- Sr₃CrS₅ [P6₃/mcm, no. 193]: r2SCAN largest atomic moment 2.70 μB, magnetisation 0.00 T, size of the spin polarisation at Fermi level 0.00 %, lead of parallel spins over the best other order -46 meV per magnetic atom
- ZrSb [Cmcm, no. 63]: vdW-DF-cx density 7.68 g/cm³, energy above competing phases 18 meV/atom, states at Fermi level 0.68 per eV per atom
- titanite-type CaAlTaO₅: r2SCAN formation energy -3.32 eV per atom
- Sc₅Si₄ [P4₁2₁2, no. 92]: r2SCAN shear modulus 62 GPa, Young's modulus 154 GPa
- ZnInON [Pca2₁, no. 29]: HSE06 (remark: or more) least vertical distance from the electrons' band to the next, near its edge, in HSE06 3 eV
- Rb2Au4Cd5 [Fmmm]: r2SCAN magnetic moment 0.00 μB per atom
- Ag₂FeGeS₄ [Pmn2₁, no. 31]: HSE06 computed band gap 2.16 eV
- Sr₉Bi₃N₂ [P3̄m1, no. 164]: r²SCAN+rVV10 lowest plasma frequency of any direction 1.92 eV, highest plasma frequency of any direction 2.13 eV, plasma frequency along a 2.13 eV, plasma frequency along b 2.13 eV, plasma frequency along c 1.92 eV, root-mean-square Fermi velocity 4.78 10⁵ m/s
- hexagonal yttrium indium oxide [P6₃cm, no. 185]: r²SCAN+rVV10 with independent particles and HSE06's gap Abbe number 29.4, spread of the onset of absorption between polarisations 0.25 eV, electronic permittivity by independent particles 3.79, limiting solar efficiency of a film 500 nm thick 0.0 %, absorption coefficient at 589 nm 0.00 per μm
- KTi4O8 [I4/m]: r2SCAN bulk modulus 148 GPa
- layered perovskite strontium pyroniobate [Cmc2₁, no. 36]: HSE06 (remark: without LO-TO splitting) highest zone-center phonon 882 cm⁻¹; vs lab value: highest zone-centre phonon 864.9 cm⁻¹ (300 K, Raman scattering)
- V₅Te₈ [C2/m, no. 12]: r²SCAN+rVV10, for the best-conducting or the mean polarisation (remark: above a zero of ε1 at 0.26 eV that is too damped to count) energy of the lowest plasmon for the best-conducting or the mean polarisation 18.18 eV
- KLaNb₂O₇ [Amm2, no. 38]: r²SCAN+rVV10 shear modulus 40 GPa, Young's modulus 103 GPa
- BaFeF4 [Cmc21]: HSE06 computed band gap 3.92 eV
- La₅Ge₅Si₂ [Cmcm, no. 63]: r2SCAN width of the hyperbolic range of photon energy 0.00 eV, chroma C* 5, lightness L* 73, redness a* 2, yellowness b* 4, least plasma energy over polarisations 1.50 eV
- Fe8Al2Ge [C2/m]: r2SCAN density 7.04 g/cm³, energy above competing phases 37 meV/atom, cohesive energy 4.52 eV/atom, states at Fermi level 0.52 per eV per atom
- Ag₂ZnSnTeS₃ [P1, no. 1]: HSE06 computed band gap 1.45 eV
- Li₂BeSiS₄ [Pc, no. 7]: r²SCAN+rVV10 with independent particles and HSE06's gap Abbe number 27.2, spread of the onset of absorption between polarisations 0.16 eV, electronic permittivity by independent particles 4.46, limiting solar efficiency of a film 500 nm thick 0.0 %, absorption coefficient at 589 nm 0.00 per μm
- RbCaSb [P4/nmm]: Boltzmann equation in r²SCAN share of the lattice thermal conductivity that is tunnelling between modes at 300 K by the Boltzmann equation in r2SCAN 4.02 %, ratio of the lattice thermal conductivity in r2SCAN with dispersion forces at 300 K in the best direction to that in the worst 1.82, lattice thermal conductivity in r2SCAN with dispersion forces at 300 K in the worst direction 0.93 W/(m K), mean width of the phonons, as a share of their frequency, in r2SCAN with dispersion forces at 300 K 2.97 %, mean lattice thermal conductivity in r2SCAN (with dispersion forces for layers and chains) at 300 K 1.44 W/(m K)
- Sr2Ga [C2/m]: r²SCAN+rVV10 formation energy -0.32 eV per atom
- LaCo2Ga9 [P6/mmm]: PBEsol magnetic moment 0.00 μB per atom
- InGeTe₃ [P3̄1m, no. 162], temperature: 900, carriers: electrons, doping: 19: phonons at Γ and the response to a field (r²SCAN+rVV10) static permittivity, as AMSET was given it 18.1, polar phonon's effective energy 16 meV
- Hg6Sb5Br7 [Pa-3]: r²SCAN+rVV10 density 7.08 g/cm³, energy above competing phases -24 meV/atom, cohesive energy 2.00 eV/atom
- RbHSeO4 [P212121]: r²SCAN+rVV10 magnetic moment 0.00 μB per atom